With HSE, we obtain for BeZnSe2 [P1] a lattice parameter along the a axis of 3.815 angstrom, a b lattice parameter of 6.611 angstrom, a c-axis length of 6.677 angstrom, a crystal density of 4.852 g/cc and a nearest-neighbor distance averaged over all atoms of 2.288 angstrom. With GGA-PBEsol, we obtain for Mo$_{2}$FeGaN [#123] (on the lattice of Cr2FeGaN) a transverse acoustic velocity v$_{T}$ in polycrystalline form of 4.401 km/s and a θ$_{D}$ from elastic constants of 668.5 K. Calculations on MoPF$_{6}$ [#148] with MACE-MPA-0 (machine-learned potential) (remark: doubtful: it relaxed to a cell whose proportions differ from the given one's by over 8%) yield an average volume per atom of 16.6 Å³/atom. Calculations on KTaO$_{2}$ [#160] with LDA yield a softest optical mode frequency at q = 0 (negative if unstable) of 125.1 cm-1. Calculations on a sheet of Sn4Se3Te (+1.5% biaxial strain in its plane) with GLLB-SC yield an electron band mass of 0.19 m_e. Calculations on Sc$_{2}$Al$_{3}$BN$_{6}$ [#146] with HSE06+BSE yield a lowest direct exciton binding energy of 0.584 eV, a spectral position of the lowest-energy bright exciton of 4.146 eV and a real part of the complex refractive index at 589 nm with excitonic effects of 2.496. Calculations on Mn$_{4}$FePtCo$_{4}$ [#99] with GGA-PBEsol yield a transverse acoustic velocity v$_{T}$ in polycrystalline form of 3.092 km/s and a θ$_{D}$ from elastic constants of 455.6 K. Calculations on Ru6In5P [Immm] with PET-OMat-S (machine-learned potential) yield an average volume per atom of 16.2 Å³/atom. Calculations on InGa$_{5}$P$_{3}$Sb$_{3}$ [#156] with WC (remark: doubtful: it includes the strain energy of another functional's geometry) yield an E$_{f}$ of -0.14 eV atom⁻¹. Calculations on Cs$_{2}$SnCl$_{3}$Br [#107] with GGA-PBEsol yield a G$_{VRH}$ of 7.00 GPa, an E$_{Hill}$ of 18.57 GPa, a C11 of 42.38 GPa, a C12 of 5.58 GPa and a C13 of 8.26 GPa. Calculations on Bi$_{2}$AsSeCl [#119] (at 1 GPa) with LDA yield a DOS near E$_{F}$ (about ±0.2 eV) of 0.138 states/eV per atom. With LDA, we obtain for RhNi$_{7}$ [#225] (-0.8% biaxial strain in the (001) plane) an average volume per atom of 10.5 Å³/atom. With GGA-PBEsol, we obtain for PdS$_{2}$ [#58] (+1.2% biaxial strain in the (100) plane) an average volume per atom of 17.4 Å³/atom. Measurements on unstrained PdS2 (Pbca) find a volume of 18.99 Å³/atom (diffraction). Calculations on V$_{4}$Mo$_{3}$Ru [#123] with SevenNet-0 (machine-learned potential) yield an E$_{f}$ of -0.24 eV atom⁻¹. Calculations on Mg$_{4}$Hg$_{2}$SeTe$_{5}$ [#8] with MACE-MPA-0 (machine-learned potential) yield an average volume per atom of 34.2 Å³/atom. With HSE06+BSE, we obtain for Pb3SrTa2O9 [P-3m1] (on the lattice of Ba3SrTa2O9) a real part of the complex refractive index at 589 nm with excitonic effects of 2.421. With GGA-PBEsol, we obtain for Mn$_{2}$Ga$_{3}$ [#164] a DOS near E$_{F}$ (about ±0.2 eV) of 0.668 states/eV per atom, a spin polarization around the Fermi energy of 30.18 %, a maximum atom-resolved spin moment of 1.693 μ_B, a magneto-crystalline anisotropy energy per atom (positive values indicate an easy axis) of 0.024 meV atom⁻¹, a MAE per unit volume (positive for easy-axis anisotropy) of 0.270 MJ/m³ and an orbital magnetic moment of the most magnetic element of 0.020 μ_B. Calculations on Rh$_{4}$AuPb$_{3}$ [#123] with GGA-PBEsol yield a DOS near E$_{F}$ (about ±0.2 eV) of 0.414 states/eV per atom. With LDA, we obtain for Li$_{6}$AsP [#187] a G$_{VRH}$ of 35.76 GPa, an E$_{Hill}$ of 83.44 GPa, a C11 of 104.4 GPa, a C12 of 22.98 GPa and a C13 of 3.42 GPa. Calculations on CsRbO$_{2}$ [#5] (C2 order with 62% unlike pairs) with TPSS (remark: doubtful: it includes the strain energy of another functional's geometry) yield an energy relative to the ordered C2/c structure of 1.016 meV atom⁻¹. With rSCAN, we obtain for Sc4BSb2 [I4/mmm] a DOS near E$_{F}$ (about ±0.2 eV) of 0.668 states/eV per atom. With HISS, we obtain for PdNiGe2 [P21/m] (-2.4% uniaxial strain along [001]) a calculated band-gap energy of 0.00 eV. Calculations on Ag$_{3}$Cu$_{2}$NiSn$_{2}$ [#160] (at 4 GPa) with r²SCAN yield an average volume per atom of 15.7 Å³/atom. Calculations on CaMgAsO$_{4}$F [#15] with r²SCAN yield a harmonic mean of the directional hole effective masses of 4.381 m_e. Calculations on Li$_{2}$MoF$_{6}$ [#149] with r²SCAN yield an average volume per atom of 10.9 Å³/atom. Experimentally, Li2MoF6 (P42/mnm) has a volume of 11.21 Å³/atom (diffraction). Calculations on Ag$_{2}$Li$_{2}$TiS$_{4}$ [#121] with GGA-PBEsol (remark: without LO-TO splitting) yield a highest optical phonon frequency at Γ of 488 cm-1. With HSE, we obtain for InGa5PSb5 [P3m1] a calculated band-gap energy of 0.00 eV. With MS-B86bl, we obtain for Ti2CrCN2 [Fmm2] (at 12 GPa) a magnetic moment per atom of 0.00 μB/atom. With LDA, we obtain for Cd2GeSe4 [Ama2] a calculated band-gap energy of 0.00 eV. Calculations on GeBiS [#12] with HSE (remark: doubtful: it includes the strain energy of another functional's geometry) yield an E$_{f}$ of -0.13 eV atom⁻¹. With GGA-PBEsol, we obtain for Pb$_{2}$Sn$_{2}$STe$_{3}$ [#123] an average volume per atom of 30.4 Å³/atom. Calculations on AgCuZnSiTe4 [I-4] with PET-MAD-S 1.6 (machine-learned potential) yield a bulk modulus B$_{0}$ of 50 GPa.